Calculated properties

K2Hg(CN)4 (Fd-3m) by r2SCAN0 -> bulk modulus 17 GPa
Nb2CAs MAX phase (P63/mmc) by r²SCAN -> bulk modulus 216 GPa; vs measured: bulk modulus 224 GPa (295 K, synchrotron X-ray diffraction in a diamond anvil cell to 41 GPa)
huntite-type gadolinium ferroborate by BEEF-vdW, Reuss's bound, as under hydrostatic pressure -> bulk modulus 143 GPa
LB4 (I41cd) by GGA-PBE -> bulk modulus 40 GPa
karrooite (MgTi2O5) (Cmcm) by PET-OMAD, Reuss's bound at 300 K, on a structure that the potential relaxed and DFT didn't -> bulk modulus 161 GPa; vs measured: bulk modulus 167 GPa (single crystal, high-pressure single-crystal X-ray diffraction to 8 GPa)
CoBr2 (P-3m1) by rVV10, Reuss's bound, as under hydrostatic pressure -> bulk modulus 24 GPa; vs measured: bulk modulus 24.9 GPa
rock-salt PbTe (Fm-3m) by HSEsol -> bulk modulus 46 GPa; vs measured: bulk modulus 39.8 GPa
calcite (calcium carbonate) by GGA-PBEsol -> bulk modulus 81 GPa; vs measured: bulk modulus 71 GPa (calcite)
bixbyite diindium trioxide (Ia-3) by optB88-vdW -> bulk modulus 150 GPa; vs measured: bulk modulus 194 GPa (powder, XRD equation of state)
rock-salt sodium bromide (Fm-3m) by HSE06+D3 -> bulk modulus 25 GPa; vs measured: bulk modulus 19.47 GPa (298 K, isothermal)
B2 YMg (Pm-3m) by vdW-DF3-opt2 -> bulk modulus 42 GPa; vs measured: bulk modulus 42 GPa (Voigt average from measured stiffnesses)
chalcopyrite zinc germanium diphosphide by PET-OMat, Reuss's bound at 300 K, on a structure that the potential relaxed and DFT didn't -> bulk modulus 72 GPa; vs measured: bulk modulus 79 GPa (energy-dispersive x-ray diffraction in a diamond anvil cell)
GdFeO3-type YTiO3 by revPBE -> bulk modulus 172 GPa; vs measured: bulk modulus 163 GPa (orthorhombic perovskite (GdFeO3 type), 295 K, synchrotron powder XRD in diamond-anvil cell)
chalcopyrite zinc silicon diphosphide by r²SCAN -> bulk modulus 94 GPa; vs measured: bulk modulus 97.5 GPa (powder)
zinc-blende AlP (F-43m) by PET-MAD, Reuss's bound at 300 K, on a structure that the potential relaxed and DFT didn't -> bulk modulus 78 GPa; vs measured: bulk modulus 95 GPa
matlockite-type lead bromide fluoride by RPBE, Reuss's bound, as under hydrostatic pressure (remark: it relaxed far from the starting structure) -> bulk modulus 2 GPa
wurtzite gallium mononitride (P63mc) by rev-vdW-DF2 -> bulk modulus 177 GPa; vs measured: bulk modulus 203 GPa (wurtzite)
KAl3(SO4)2(OH)6 (R-3m) by GGA-PBE -> bulk modulus 50 GPa
helvine (Be3Mn4Si3O12S) by GGA-PBE -> bulk modulus 111 GPa; vs measured: bulk modulus 111 GPa (helvite, single crystal, single-crystal compression)
hexagonal close-packed thulium by LAK -> bulk modulus 48 GPa; vs measured: bulk modulus 44.5 GPa (hcp, 300 K, adiabatic)
AlTi4N3 (P63/mmc), using the r²SCAN-relaxed structure by RPA -> bulk modulus 206 GPa; vs measured: bulk modulus 185 GPa (sound velocities)
Th3P4-type trihafnium tetranitride by revPBE+D3 -> bulk modulus 242 GPa; vs measured: bulk modulus 227 GPa (cubic (c-Hf3N4))
elemental erbium (P63/mmc) by r2SCAN+D3 -> bulk modulus 45 GPa; vs measured: bulk modulus 44.4 GPa (hexagonal)
magnesite (magnesium carbonate) by HSE06+D3 -> bulk modulus 119 GPa; vs measured: bulk modulus 100 GPa
matlockite-type SrClF (P4/nmm) by optB86b-vdW -> bulk modulus 55 GPa; vs measured: bulk modulus 61 GPa
titanium dodecaberyllide (I4/mmm), using the r²SCAN-relaxed structure by RPA -> bulk modulus 127 GPa; vs measured: bulk modulus 117 GPa (D2b)
calcite-type zinc(II) carbonate by rVV10, Reuss's bound, as under hydrostatic pressure -> bulk modulus 119 GPa; vs measured: bulk modulus 124 GPa
cubic strontium difluoride by PBE+D3 -> bulk modulus 68 GPa; vs measured: bulk modulus 70.6 GPa (260 K, from single-crystal elastic constants)
zinc-blende cadmium monosulfide (F-43m) by r2SCAN, Reuss's bound at 300 K -> bulk modulus 59 GPa; vs measured: CdS (P63mc): bulk modulus 61.5 GPa
L12 ZrRh3 by r²SCAN -> bulk modulus 229 GPa
YGG (YGG) by revPBE+D3 -> bulk modulus 159 GPa; vs measured: bulk modulus 175 GPa (garnet, single crystal, from measured elastic constants, Brillouin scattering)
C15 ZrMo2 (Fd-3m) by OFR2 -> bulk modulus 201 GPa; vs measured: bulk modulus 200.4 GPa (C15 Laves, polycrystal, sample with 5% Mo, corrected for porosity, ultrasonic pulse-echo)